SnGe<sub>2</sub>SeTe<sub>2</sub> [P3m1, #156] | DFT (PBE) | electron effective mass: 0.17 electron masses
Cu [Fm-3m], (111) surface, 16.8 Å film | DFT (PBE) | work function: 4.75 eV; vs measured: work function 4.94 eV (fcc, (111) face, photoemission spectral width with He I)
thallium(I) oxide (Tl<sub>2</sub>O), V<sub>Tl</sub><sup>0</sup> defect in a sheet, 36-site supercell | DFT (PBEsol) (remark: doubtful) | net spin moment of the cell: 0.000 μB | largest spin moment on one atom: 0.000 μB
W2Mo2S5Se3, I substituting for Se (site 2 of 3) in a sheet, 16.7% I | DFT (r2SCAN) (remark: doubtful) | ionization energy: 4.23 eV
Te [Pm-3m], (001) surface, 9.6 Å film | DFT (r2SCAN) (remark: doubtful: it includes the strain energy of another functional's geometry) | surface energy: 0.17 J/m²
Co<sub>2</sub>Ir<sub>7</sub>Ag<sub>2</sub>Cu [Pm, #6] | DFT (r2SCAN) | magnetic moment: 0.44 μB per atom
ordered Cd<sub>0.5</sub>Zn<sub>0.5</sub>Se(11-20) surface [R3m, #160], t<sub>film</sub> = 4.2 Å | MACE-MPA-0 (machine-learned potential) | surface energy: 0.20 J/m²
PbSi<sub>5</sub>C<sub>6</sub> [P3m1, #156], V<sub>C</sub><sup>0</sup> defect (site 3 of 6), supercell size: 36 atoms, reference: pure elements | DFT (r2SCAN) (remark: doubtful: it includes the strain energy of another functional's geometry) | formation energy: 3.15 eV